Simulation summary

* V4W4Mo3 (I4/mmm): r2SCAN enthalpy of formation -0.09 eV atom⁻¹
* ordered MnBr1.5Cl0.5 (C2/m): r2SCAN+U+rVV10 shifted to the HSE06 gap refractive index at 589 nm normal to the bc plane 1.92, refractive index along the c axis at 589 nm 1.97, index of refraction for b-polarized light (589 nm) 1.97
* NaInSn (P63mc): r2SCAN enthalpy of formation -0.29 eV atom⁻¹
* Y4MgPdZn2 (R-3m): r2SCAN enthalpy of formation -0.44 eV atom⁻¹
* YHfN2 (R-3m): r2SCAN Drude plasma energy ħΩ_p 6.37 eV, square root of the mean-square Fermi velocity 9.71 ×10⁵ m/s, product of electrical resistivity ρ and carrier mean free path λ 12.1 ×10⁻¹⁶ Ω m², ωp,min 6.13 eV, maximum plasma frequency 6.83 eV, resistivity–mean free path product along the best axis 10.7 ×10⁻¹⁶ Ω m²
* Ag2CuBr2Cl (Cmc21): r2SCAN+rVV10 electron effective mass 0.33 m_0
* UNpO4 (R-3m): r2SCAN+U volume per atom 13.5 Å3/atom
* CuAg5 (Cm): r2SCAN interband ε2 at 3 eV 3.0, interband ε2 at 5 eV 3.6
* Hf5AgSn3 (P63/mcm): r2SCAN average atomic basin volume of hafnium from Bader analysis 16.9 Å^3, average atomic basin volume of silver from Bader analysis 21.2 Å^3, average atomic basin volume of tin from Bader analysis 27.8 Å^3
* In2Cr3O8 (C2/m): r2SCAN+U stiffness coefficient c44 81.3 GPa, stiffness coefficient c55 63.8 GPa, stiffness coefficient c66 39.5 GPa, stiffness coefficient c15 16.4 GPa, stiffness coefficient c25 -0.5 GPa, stiffness coefficient c35 -23.9 GPa
* Sc2Ag2Al (Cmmm): r2SCAN 450 nm reflectance 49 %, 550 nm reflectance 57 %, 633 nm reflectance 60 %, 650 nm reflectance 60 %
* orthorhombic HCl: r2SCAN+rVV10 volume per atom 18.0 Å3/atom; vs lab value: volume 19.77 Å³/atom (diffraction)
* AgGe2TeSe2 (Cmc21): r2SCAN+rVV10 resistivity × MFP, worst axis 177 ×10⁻¹⁶ Ω m²
* Sr11LaFe6Mo6O36 (P1): r2SCAN+U density-of-states mass of conduction electrons 3.0 m_0, effective density of states at the conduction band edge at 300 K 1.3e+20 cm⁻³, energy offset of the next same-spin conduction band 0.21 eV, energy separation to the opposite-spin conduction band minimum 0.54 eV, hole effective mass 2.3 m_0, DOS effective mass m*_DOS (holes) 3.3 m_0
* Ti2InSb3 (P-4m2): r2SCAN enthalpy of formation -0.30 eV atom⁻¹
* Pa2S5 (C2/c): r2SCAN shifted to the HSE06 gap long-wavelength refractive index 3.52, ε∞ 12.4, refractive index at 589 nm 4.52, long-wavelength birefringence 0.270, birefringence Δn at 589 nm 0.546, direct absorption edge (α = 1 μm⁻¹) 1.16 eV